Calculated properties

When tetragonal HfCoNiSi2 [I-4m2, No. 119] ((100)-plane biaxial strain: +1.5%) is calculated with DFT-LDA, the magnetization M is 0.00 μB/atom.
We ran DFT-LDA on hexagonal GeSe [P63/mmc, No. 194] and found that its density of states N(E) averaged over approximately EF ± 0.2 eV is 0.149 states/eV per atom.
In experiments on SrCaC2O6 (Pmc21), a = 5.214, b = 6.43, c = 7.301 Å (diffraction, on the paper's own axes). When SrCaC2O6 [Pmc21] is calculated with r2SCAN meta-GGA, the cell length a is 5.263 Å, the unit-cell edge length b is 6.407 Å, the unit-cell edge length c is 7.341 Å, the ρ is 3.323 g/cm3, the mean nearest-neighbour distance is 1.524 Å and the smallest first-neighbour distance of strontium is 2.565 Å.
When rhombohedral PbSc2B2O7 [R32, No. 155] is calculated with MACE-MPA-0 (machine-learned potential), the Voigt–Reuss–Hill shear modulus is 17.00 GPa, the modulus of elasticity (Hill average) is 47.23 GPa, the elastic stiffness constant C11 is 96.35 GPa, the elastic stiffness constant C12 is 49.52 GPa, the elastic stiffness constant C13 is 53.75 GPa and the elastic stiffness constant C33 is 148.1 GPa.